DFT results

PET-MAD-S 1.6 (machine-learned potential) gives In4GaP2As3 in Imm2 a bulk modulus of 60 GPa. DFT-PBEsol gives the (001) surface of alpha-cristobalite GeO2 in P41212 (12.6 Å film) an ionization potential of 8.1 eV. DFT-PBEsol predicts that the (110) surface of stishovite (SiO2) in P42/mnm (8.9 Å film) has a theoretical band gap of 3.6 eV. Measurements on bulk SiO2 (P42/mnm) find an optical gap of 8.75 eV (single crystal, 290 K, optical absorption threshold). DFT-PBE predicts that the HfZr₂N₃(101̄0) surface in P3̄m1 (5.6 Å slab) has a work function of 3.8 eV. DFT-PBEsol predicts that a slab cut parallel to the (101̄0) plane of Hf (with a thickness of about 11 Å) has a density of states within about 0.2 eV of the Fermi level of 1.361 states/eV per atom. DFT (LDA) predicts that boron on the germanium site (site 1 of 2) in GeSi₂N₄ in Pm (site fraction 1/4) (remark: doubtful) has a net spin moment of the cell of 0.000 μB and a largest spin moment on one atom of 0.000 μB. PBE+D3(BJ) predicts that Al substituting for Hg (next to 4 I) in Cd2Hg2Cl3I5 in Pmm2 (1 in 4) has a lattice constant a of 4.322 Å, a lattice constant b of 4.542 Å, a lattice constant c of 21.62 Å, a mean distance from the doped site to its 4 nearest neighbours of 2.556 Å and a change in volume per atom of -0.050 %. HSEsol gives a sheet of HfS2 a theoretical band gap of 1.9 eV. PET-OMat-S (machine-learned potential) predicts that the Ni₂PAs(112̄0) surface in P6̄m2 (3.5 Å slab) has a surface energy of 0.6 J/m². DFT-r2SCAN gives selenium on the nitrogen site (next to 2 Ga and 2 In) in In₂GaN₂As in C2 (site fraction 1/10) a density of states within about 0.4 eV of the Fermi level of 0.090 states/eV per atom. r²SCAN+D3(BJ) gives a two-dimensional (2D) nanosheet of Bi₂Sb₄Se₆Te₃ in C2/m (2-layer slab) a mean electron effective mass of 0.11 electron masses. DFT-PBEsol gives Ta₂O₅ in Cmmm a formation energy of -2.9 eV per atom. As measured, Ta2O5 (phase not stated) has a formation enthalpy of -2031.8 kJ/mol. DFT (LDA) gives CaMn5S6 in C2/m (remark: not the ground state) a density of states within about 0.4 eV of the Fermi level of 0.473 states/eV per atom, a spin polarisation near the Fermi level of 3.20 % and a largest spin moment on one atom of 4.269 μB. DFT (LDA) predicts that In₂AlGaAs₃Sb in Pm has an energy of mixing from In2Ga2As3Sb and In2Al2As3Sb in the Pm structure of -3.238 meV/atom. DFT-r2SCAN gives titanium on the niobium site in LiNbO₂ in P6₃/mmc (Ti doping level: 12.5%) a theoretical gap between filled and empty levels of 0.000 eV. DFT-PBEsol gives Sc₄In₂O₉ in Cm a density of 5.374 g/cm³, a mean distance to the nearest neighbour of 2.082 Å, a lattice constant a of 13.52 Å, a lattice constant b of 3.203 Å, a lattice constant c of 8.056 Å and a β of the conventional cell of 101.4 °.